First-principles data

Zn₄SnS₅ (Imm2) was studied in PBEsol, where its formation energy from the elements equals -0.66 eV/atom.

Within r2SCAN, SiSn (P-4m2) is found to have a formation energy from the elements of 0.16 eV/atom.

Within PET-MAD-S 1.6 (machine-learned potential), Pt₃PdHf₄Ge₄ (P-43m) is found to have a formation energy from the elements of -0.97 eV/atom.

CsPbI3 (I4/mcm) was studied in r2SCAN, where its formation energy from the elements equals -1.33 eV/atom. Measurements on CsPbI3 (Pnma) find a formation enthalpy of -538.9 kJ/mol (solution calorimetry in DMSO).

Sn₂La₄Ca₂ON (I4/mmm) was studied in MS0, where its formation energy from the elements equals -1.33 eV/atom.

TiRuCu (I4mm) was studied in PBEsol, where its formation energy from the elements equals -0.24 eV/atom.

AgCuZnSnTe4 (I-4) was studied in PBEsol, where its formation energy from the elements equals -0.16 eV/atom.

Hg4Mg2SeTe5 (Cm) was studied in SevenNet-l3i5 (machine-learned potential), where its formation energy from the elements equals -0.42 eV/atom.

Within RPA@r2SCAN, NiRhMo₂ (P4/mmm) is found to have a formation energy from the elements of -0.06 eV/atom.

Within PBEsol, Ni₂CoPt₆Mg₃ (C2/m) is found to have a formation energy from the elements of -0.42 eV/atom.

Within HSE06, SnNi₂Sb (R-3m) (remark: doubtful: it relaxed to a cell whose proportions differ from the given one's by over 8%) is found to have a formation energy from the elements of 0.02 eV/atom.

Within LDA, Li₂Na₂SSe (P4mm) (remark: doubtful: it includes the strain energy of another functional's geometry) is found to have a formation energy from the elements of -1.26 eV/atom.

Ti₃Ta₃N₄ (P4mm) was studied in LDA (remark: doubtful: it includes the strain energy of another functional's geometry), where its formation energy from the elements equals -1.43 eV/atom.

Within SevenNet-0 (machine-learned potential), Mg₃GeO (Pm-3m) is found to have a formation energy from the elements of -1.01 eV/atom.

TiIrGeSi (P4mm) was studied in r2SCAN+SOC, where its formation energy from the elements equals -0.36 eV/atom.

SnCd₂SiAs₄ (I-4) was studied in PBEsol, where its formation energy from the elements equals -0.09 eV/atom.

Pb₆Se₃S₂ (C2/m) was studied in PBEsol, where its formation energy from the elements equals -0.40 eV/atom.

Na2MgHgF6 (R3) was studied in r2SCAN+SOC, where its formation energy from the elements equals -2.80 eV/atom.

Within PBEsol, MgAl3O (Pm-3m) is found to have a formation energy from the elements of -0.31 eV/atom.

In₃AlAs₂Bi₂ (Fmm2) was studied in PBEsol, where its formation energy from the elements equals -0.05 eV/atom.

Within PET-OMAD-S+D3(BJ) (machine-learned potential), K₄NaCsI₆ (C2/m) is found to have a formation energy from the elements of -1.72 eV/atom.

ReSeTe (Pm) was studied in r2SCAN+D3(BJ), where its formation energy from the elements equals -0.07 eV/atom.

Within PBEsol, RhFe (Pmma) (remark: not the ground state) is found to have a formation energy from the elements of 0.03 eV/atom.

PdBaSi₂ (R-3m) was studied in SOGGA11, where its formation energy from the elements equals -0.61 eV/atom.

Within MACE-MPA-0 (machine-learned potential), Mg₄Cd₂S₅O (Cm) is found to have a formation energy from the elements of -1.27 eV/atom.

Zn₄MgSTe₄ (I-4) was studied in PBEsol+D3(BJ) (remark: doubtful: it includes the strain energy of another functional's geometry), where its formation energy from the elements equals -0.47 eV/atom.

Within HSE06, Zn₂PdRu (P4/mmm) (remark: doubtful: it includes the strain energy of another functional's geometry) is found to have a formation energy from the elements of -0.28 eV/atom.

ZnCd3SSe2Te (Amm2) was studied in SCAN (remark: doubtful: it includes the strain energy of another functional's geometry), where its formation energy from the elements equals -0.60 eV/atom.

Within PET-OMat-S (machine-learned potential), Hf6NiSb2 (P-62m) is found to have a formation energy from the elements of -0.46 eV/atom.

Au4SnSiBi4 (Pm) was studied in optB88-vdW (remark: doubtful: it includes the strain energy of another functional's geometry), where its formation energy from the elements equals 0.06 eV/atom.

Ga₂ZnGeN₄ (Pmm2) was studied in optPBE-vdW, where its formation energy from the elements equals -0.35 eV/atom.

CuNa₂RbO₂ (I4mm) was studied in LDA (remark: doubtful: it includes the strain energy of another functional's geometry), where its formation energy from the elements equals -1.25 eV/atom.